At the DFT (LDA) level, a neutral oxygen vacancy (next to 3 Ge and 1 Mg) in magnesium metagermanate (MgGeO3) (C2/m) (30 atoms/cell) shows a theoretical width of the largest electronic gap close to E_F of 2.484 eV and a theoretical gap between the highest occupied and lowest unoccupied levels of 2.484 eV. In experiments on undoped MgGeO3 (Pbca), the optical gap is 5.68 eV (polycrystal, 295 K, diffuse reflectance).
At the SevenNet-l3i5 (machine-learned potential) level, N substituting for C (site 4 of 4) in GeSi2C2Sn (P3m1) (1 in 12) shows an energy of substitution of -1.12 eV.